DFT results

DFT (PBEsol) predicts that Sc2GaAlO6 (Cm) (-3% uniaxial strain along [010]) has a cell volume per atom of 11 A^3/atom. MACE-MPA-0 (machine-learned potential) predicts that monoclinic Co5Pd2 (C2/m) (under biaxial strain of -1.5% in the (100) plane) has a cell volume per atom of 12 A^3/atom. DFT (PBE) predicts that ZrSiC2 (P63mc) has a cell volume per atom of 13 A^3/atom. DFT (PBE) gives CuAu-ordered AsGa2P a cell volume per atom of 22 A^3/atom. rVV10 predicts that BaCaTi2O6 (P4/mmm) (+1% uniaxial strain along [110]) has a cell volume per atom of 12 A^3/atom. DFT (PBEsol) predicts that orthorhombic HfO2 (Pca21) has a cell volume per atom of 11 A^3/atom. Measurements on HfO2 (P21/c) find a volume of 11.53 Å³/atom (diffraction). GFN1-xTB (tight binding) predicts that trigonal NbSSe (P3m1) has a cell volume per atom of 17 A^3/atom. GFN1-xTB (tight binding) gives Ga3AlO6 (Cm) (+2% uniaxial strain along [010]) a cell volume per atom of 11 A^3/atom. DFT (PBE) gives hexagonal AlN (P63/mmc) (initially NiAs-type) a cell volume per atom of 9 A^3/atom. Measurements on AlN (P63mc) find a volume of 10.43 Å³/atom (diffraction). DFT (PBEsol) gives tetragonal CoNi2Si6 (I4/mmm) (at 4.5 GPa) a cell volume per atom of 12 A^3/atom. PBE+D3(BJ) gives trigonal S3SeW2 (P3m1) (under biaxial strain of +1.2% in the (0001) plane) a cell volume per atom of 18 A^3/atom. DFT (PBE) predicts that monoclinic Br2Cu (P21/c) has a cell volume per atom of 25 A^3/atom. In experiments on Br2Cu (C2/m), the volume is 25.58 Å³/atom (293 K, diffraction). SevenNet-0 (machine-learned potential) predicts that trigonal C4Si3W (P3m1) (under biaxial strain of +0.75% in the (0001) plane) has a cell volume per atom of 11 A^3/atom. PBE+D3(BJ) gives hexagonal SSeW (P-6m2) a cell volume per atom of 19 A^3/atom. GFN1-xTB (tight binding) gives monoclinic GeN4Si2 (Pm) ([001] axis strained uniaxially by -1%) a cell volume per atom of 12 A^3/atom. SevenNet-0 (machine-learned potential) gives PbSnO3 (Amm2) a cell volume per atom of 14 A^3/atom. When PbSnO3 (Fd-3m) is measured, the volume is 15.39 Å³/atom (diffraction). DFT (PBE) gives rhombohedral Al2O3 (R3m) ([11-20] axis strained uniaxially by +1.5%) a cell volume per atom of 9 A^3/atom. When unstrained Al2O3 (R-3c) is measured, the volume is 8.49 Å³/atom (diffraction). EAM (force field) gives trigonal Cu3NiPt (P3m1) a cell volume per atom of 13 A^3/atom. r²SCAN+D3(BJ) predicts that monoclinic CuGaI4 (P2/m) has a cell volume per atom of 31 A^3/atom. Experiment gives CuGaI4 (I-4) a volume of 35.91 Å³/atom (diffraction). DFT (PBEsol) predicts that hexagonal C2SiTa3 (P63/mmc) has a cell volume per atom of 13 A^3/atom. SevenNet-0 (machine-learned potential) predicts that orthorhombic HfRe2Si2Zr (Amm2) has a cell volume per atom of 16 A^3/atom. PET-OMat-S (machine-learned potential) gives trigonal HgSeTe2Zn2 (P3m1) (under biaxial strain of -1.2% in the (0001) plane) a cell volume per atom of 29 A^3/atom. DFT (PBEsol) predicts that rhombohedral Li7NbO6 (R3) (under biaxial strain of +1% in the (0001) plane) has a cell volume per atom of 9 A^3/atom. DFT (PBEsol) gives hexagonal C3NbTa2 (P-62m) (at 10 GPa) a cell volume per atom of 11 A^3/atom.